Calculated properties

Crystal; Space group; Case; Functional; Remark; Result; measured
IrRhZn4Si2 (11-20); P-6m2; 6.0 Å thick layer; DFT-PBEsol; doubtful: the cell's symmetry or starting geometry may have kept it from a lower structure; surface energy 1.65 J/m2; -
PtIn5 (100); P21/m; 8.3 Å thick layer; BEEF-vdW; -; calculated band gap 0.00 eV; -
Zr6FeSi2; P31m; -; DFT-PBEsol; -; density of states within about 0.4 eV of the Fermi level 1.014 states/eV per atom; -
Zr3TiFe2As3; Amm2; -; DFT-HSE06; -; volume 16.7 Å³/atom; -
Au2Cu2Sn3Bi; P3m1; -; PET-MAD-S 1.6 (machine-learned potential); -; lowest optical phonon at the zone centre (negative if imaginary) 41.09 cm⁻¹; -
KLi2LuSb2 (11-20); P-3m1; 9.2 Å thick layer; DFT-PBEsol; -; calculated band gap 0.76 eV; -
BiTaO4; P-1; Re-for-Ta substitution (site 1 of 2), on 1 of 4 sublattice sites; DFT-PBEsol; -; "calculated widest gap near the Fermi level 1.491 eV; calculated gap between filled and empty levels 0.000 eV"; undoped BiTaO4 (P-1): band gap = 2.77 eV (powder, UV-visible diffuse reflectance)
FrAsTeO6; P312; -; SCAN+rVV10; -; "calculated widest gap near the Fermi level 3.394 eV; calculated gap between filled and empty levels 3.394 eV"; -
Ba9SrCa2; P4/mmm; -; DFT-r2SCAN; -; "lattice constant a 6.925 Å; lattice constant c 15.02 Å"; -
CoRh3Te4Br4; R3m; -; HISS; -; hole mass (harmonic mean over directions) 0.904 m_e; -
YHOSe (100); P21/m; 15.4 Å thick layer; DFT-PBEsol; -; ionization potential 5.21 eV; -
Sr5Se4Te; I4/m; (100) surface, 14.9 Å film; GAM; -; electron affinity 2.25 eV; -
RhCo (110); P4mm; 7.4 Å thick layer; DFT-HSE06; doubtful: the k-mesh, or the interpolation on it, may be too coarse; work function 4.41 eV; -
Mn2Fe3Ni2; C2/m; (100) surface, 4.9 Å film; DFT-HSE06; "not the ground state; doubtful: it includes the strain energy of another functional's geometry"; surface energy 1.63 J/m2; -
SrCuO2; -; (100) surface slab, ~9 Å thick, outermost Cu replaced by Ni; optB88-vdW; -; magnetic moment 0.07 μB/atom; -
VMo4; R-3m; -; HISS; -; density of states within about 0.4 eV of the Fermi level 0.371 states/eV per atom; -
Hf3VC4; Pm-3m; Mn-for-Hf substitution, on 1 of 12 sublattice sites; DFT-HSE06; -; substitution energy 3.41 eV; -
YNi2Cu4 (101); I4/mmm; 3.8 Å thick layer; HSE12s+SOC; -; work function 4.51 eV; -
Mg2Cd2HgTe5 (100); Imm2; 9.2 Å thick layer; DFT-HSE06; -; ionization potential 5.95 eV; -
Ga3Al4N7; C2/m; neutral Ga vacancy (site 2 of 2), 42-atom cell; DFT-r2SCAN; -; "calculated widest gap near the Fermi level 2.971 eV; calculated gap between filled and empty levels 0.000 eV"; -
CaGeO3 perovskite; Pnma; Sc substituting for Ca, 1 in 8; DFT-r2SCAN; -; "lattice constant a 5.341 Å; lattice constant b 7.463 Å; lattice constant c 5.255 Å; mean distance from the doped site to its 8 nearest neighbours 2.319 Å; change in volume per atom 1.143 %"; -
MgMoN2; P63/mmc; Cr-for-Mg substitution, on 1 of 8 sublattice sites; DFT-r2SCAN; -; "net spin moment of the cell 4 μB; largest spin moment on one atom 3.022 μB"; -
Zr3CN2; P-6m2; -; DFT-r2SCAN; -; density of states within about 0.4 eV of the Fermi level 0.249 states/eV per atom; -
HfZr4MoN6; P3m1; -; optB88-vdW; -; density of states within about 0.4 eV of the Fermi level 0.421 states/eV per atom; -
Ag2HgSnS2Te2; C2; In-for-Hg substitution, on 1 of 4 sublattice sites; AM05; -; calculated gap between filled and empty levels 0.000 eV; -
BaAsF; Cmcm; (100) surface, 8.9 Å film; DFT-PBEsol; doubtful; density of states within about 0.2 eV of the Fermi level 0.271 states/eV per atom; -
K3YCl6; R-3; -; DFT-PBEsol; -; "lattice constant a 7.758 Å; lattice constant c 18.41 Å; density 2.175 g/cm³; mean distance to the nearest neighbour 2.763 Å; mean distance from K to its 6 nearest neighbours 3.146 Å"; -
YRhZn; P31m; neutral Rh-on-Y antisite, 27-atom cell, from the pure elements; DFT-r2SCAN; -; formation energy 2.47 eV; -
Ca2LaTaO6; R-3; Zr-for-Ta substitution, on 1 of 7 sublattice sites; DFT-r2SCAN; -; "net spin moment of the cell 1 μB; largest spin moment on one atom 0.090 μB"; -
Ru6IrAg; P4/mmm; neutral Ag vacancy, 32-atom cell, from the pure elements; optPBE-vdW; doubtful: it includes the strain energy of another functional's geometry; formation energy 0.79 eV; -
KMnVF6; P312; -; SevenNet-0 (machine-learned potential); -; volume 17.1 Å³/atom; -
TaAg; Pm-3m; -; DFT-r2SCAN; -; energy of mixing from Ta and Ag in the Im-3m structure 637.3 meV/atom; -